Simulation summary

crystal; space group; case; method; cell volume per atom [Å³ per atom]; measured
Bi2S3; Pnma; -; r²SCAN+rVV10; 23.9; volume = 25.36 Å³/atom (diffraction)
Mn(BF4)F; P4/n; -; r²SCAN+U+rVV10; 11.9; -
Fe3VO6; R32, No. 155; -; r²SCAN+U; 10.2; -
NbOsSb; F-43m; -; GGA-PBE; 20.1; -
Ta10O7; I4/mmm; -; GGA-PBE; 13.5; -
Fe5SnS8; R-3m, No. 166; -; r²SCAN; 18.4; -
Th2N2Te; I4/mmm, No. 139; -; GGA-PBE; 22.2; volume = 21.81 Å³/atom (diffraction)
gamma-LiBO2; -; -; r²SCAN+D4; 7.1; LiBO2 (P21/c): volume = 9.26 Å³/atom (diffraction)
MoB2O6; Pmn2_1, No. 31; -; r²SCAN+U; 12.3; -
Na4Ga3As3O2; P3m1, No. 156; no spin; r²SCAN; 18.7; -
davemaoite (CaSiO3); Pm-3m, No. 221; -; GGA-PBE; 9.4; CaSiO3 (P-1): volume = 12.56 Å³/atom (diffraction)
BaSnAs; P4/nmm; -; r²SCAN; 34.4; -
NaLi3Cr3F12; Pnnn; -; r²SCAN+U; 11.0; -
Bi3Pt3O11; Pn-3, No. 201; -; r²SCAN; 12.2; -
Y2RuGa6; Fm-3m; -; GGA-PBE; 18.8; -
MnCo2H3; Immm, No. 71; -; r²SCAN; 6.8; -
LuSc2Hf6; C2/m, No. 12; -; r²SCAN; 23.2; -
YZrO2N; R3m, No. 160; -; r²SCAN; 14.1; -
RbSnSb; P6_3mc, No. 186; -; r²SCAN+rVV10; 38.2; -
Cs3Bi; P6_3/mmc, No. 194; -; GGA-PBE; 61.0; -
KNi2AlO6; C2/m, No. 12; -; r²SCAN+rVV10; 12.7; -
NbI5; C2/m, No. 12; -; optB86b-vdW; 38.5; NbI5 (P-1): volume = 37.95 Å³/atom (diffraction)
hexagonal close-packed Ge; -; -; GGA-PBE; 19.4; Ge (Fd-3m): volume = 22.63 Å³/atom (298 K, diffraction)
LiCrMoF6; C2/c; -; GGA-PBE; 12.5; -
CuNiF6; R-3, No. 148; -; GGA-PBE; 11.8; -
Co2FeO4; I4_1/amd, No. 141; -; r²SCAN+U; 10.4; -
Fe7Ge4O16; P2/m, No. 10; -; r²SCAN+U; 10.8; -
Sr5Sb3Cl; P63/mcm; -; GGA-PBE; 33.4; -
K3P; P6_3/mmc, No. 194; -; r²SCAN+rVV10; 34.2; -
Ba2TaAg3P4; P4_2/nnm, No. 134; -; r²SCAN; 23.3; -
Rb2CuVS4; F222, No. 22; -; r²SCAN+rVV10; 25.9; Rb2CuVS4 (Fddd): volume = 26.55 Å³/atom (293 K, diffraction)
V2O3; C2/m, No. 12; -; r²SCAN+U; 13.8; V2O3 (R-3c): volume = 9.88 Å³/atom (diffraction)